DFT results

AgGaTeSe [Cc] by r2SCAN+rVV10 → crystallographic density Dx 5.86 g/cc, E_compound − E_competing phases 12 meV atom⁻¹, atomization energy per atom 3.25 eV atom⁻¹
trigonal ZnS2O6F2 [P-3] by r2SCAN+rVV10 → formation enthalpy -1.7 eV atom⁻¹
triclinic TiSn24Ge7O40 [P1] by HSEsol → calculated Eg (with SOC) 2.17 eV, crystallographic density Dx 5.84 g/cc, E_compound − E_competing phases 108 meV atom⁻¹
tetragonal Mn6AgGeN2 [P4/mmm], (001) surface, slab: large by r2SCAN → r²SCAN ΔE_ads(H) -0.16 eV, r²SCAN ΔE_ads(N) -0.69 eV, E_ads(H) − E_ads(N) (r2SCAN) 0.53 eV
orthorhombic SrAlSiN3 [Pmc2_1] by an estimate of Ce³⁺'s light (r2SCAN+U ΔSCF and a learned potential's force constants, scaled to measurement) → predicted energy of the 5d–4f luminescence of Ce³⁺ 2.29 eV
monoclinic Ag2In2Te3S [C2] by r2SCAN+rVV10 → cell volume per atom 31 Å³ per atom
CuAu-ordered In0.5Ga0.5P by the study of doping limits (r2SCAN, against HSE06's band edges) → n-type doping limit (E_CBM − EF) -0.39 eV, p-type Fermi-level pinning energy above the valence-band maximum -0.48 eV
monoclinic lanthanum scandium oxide La3ScO6 [P2_1/c] by r2SCAN → calculated energy gap 4.6 eV
Mo3RuB3 [Cmcm] by r2SCAN → calculated energy gap 0.0 eV
Sr2ZnTeO6 [I4/m] by r2SCAN → calculated energy gap 2.4 eV; vs measured: Sr2ZnTeO6 (C2/m): band gap 4.14 eV (powder, 298 K, diffuse reflectance)
triclinic intermetallic Pd13Sn2 [P-1], (120) surface by the study of adsorption in HSE06+D4 (starting from r2SCAN's structures) → energy change on hydrogen adsorption using the HSE06 hybrid functional with Grimme's D4 dispersion -0.94 eV, CO adsorption energy (HSE06+D4) -2.36 eV, E_ads(H) − E_ads(CO) (HSE06+D4) 1.42 eV
cubic intermetallic Sc4Co3Ru [Im-3m] by r2SCAN → formation enthalpy -0.4 eV atom⁻¹
orthorhombic intermetallic Ti2Zn2In [Cmmm], (150) surface by r2SCAN → workfunction 4.4 eV
tetragonal intermetallic ThPt2 [I4/mmm] by r2SCAN+rVV10 → formation enthalpy -1.3 eV atom⁻¹
orthorhombic intermetallic MnPd5 [Cmmm] by r2SCAN → mean E_vac for a set of vacancies 1.44 eV
orthorhombic gallium hafnium oxide Ga2HfO5 [Cmcm] by r2SCAN → crystallographic density Dx 6.91 g/cc, E_compound − E_competing phases 89 meV atom⁻¹, atomization energy per atom 5.92 eV atom⁻¹
monoclinic bismuth indium selenide Bi2In4Se9 [P2_1/m] by r2SCAN+rVV10 → crystallographic density Dx 6.47 g/cc, E_compound − E_competing phases 1 meV atom⁻¹, atomization energy per atom 3.26 eV atom⁻¹
monoclinic RuSi15C16 [Cm] by HSE06 → calculated energy gap 2.2 eV
tetragonal MgGeAs2 [I-42d] by optB86b-vdW → net spin moment 0.0 Bohr magnetons per atom
D019 Zr3Al by r2SCAN → bulk modulus K 102 GPa
trigonal SrGaGeH [P3m1] by a search for surface states (r2SCAN) → calculated extension of empty surface states into the gap from the conduction band edge 0.22 eV, calculated intrusion of filled surface bands into the bulk gap 0.00 eV, calculated energy range of the band gap covered by surface states 0.22 eV
monoclinic mercury tin sulfide HgSnS3 [P2_1/m], neutral missing mercury atom by r2SCAN → vacancy-induced change in total magnetic moment 0.00 Bohr magnetons
cubic intermetallic ScRh7 [Fm-3m] by r2SCAN → formation enthalpy -0.4 eV atom⁻¹
orthorhombic intermetallic ErZr2Sn [Cmcm] by r2SCAN → bulk modulus K 81 GPa